| crystal | space group | functional | remark | result | measured |
|---|---|---|---|---|---|
| C2Cl4N3Bi | #63 | r²SCAN+D3(BJ) | - | energy of formation 0.03 eV per atom | - |
| neodymium nickel oxide (Nd2NiO4) | #139 | PBEsol+SOC | - | density of states within about 0.2 eV of the Fermi level 1.605 states/eV per atom; largest spin moment on one atom 2.628 μB; largest orbital moment on one atom, in size 2.085 μB | Nd2NiO4 (P42/ncm): ordered moment = 3.2 μB (for Nd, at 1.5 K, by neutron diffraction, on a polycrystal) |
| FrAg3S2 | P-3m1 | vdW-DF2 | doubtful: it relaxed to a cell whose proportions differ from the given one's by over 8%; without LO-TO splitting | top optical phonon 310 cm⁻¹ | - |
| gallium indium nitride (GaIn2N3) | #38 | r2SCAN | - | density 6.895 g/cm³; mean distance to the nearest neighbour 2.061 Å; lattice constant a 4.820 Å; lattice constant b 3.613 Å; lattice constant c 18.89 Å; mean distance from the In site to its first shell of neighbours 2.163 Å | - |
| B2 PtTi | #221 | SevenNet-l3i5 (machine-learned potential) | - | energy relative to the Pmma structure 113.5 meV/atom | - |
| Au2BiLuBa2Te6 | #12 | r2SCAN | - | hole mass (harmonic mean over directions) 0.412 m_e | - |
| magnesium zirconium phosphide (MgZr3P) | #221 | r2SCAN | - | bulk modulus 99 GPa | - |
| SnMg3SeTe3 | #160 | MACE-MPA-0 (machine-learned potential) | - | lowest optical phonon at the zone centre (negative if imaginary) 43.28 cm⁻¹ | - |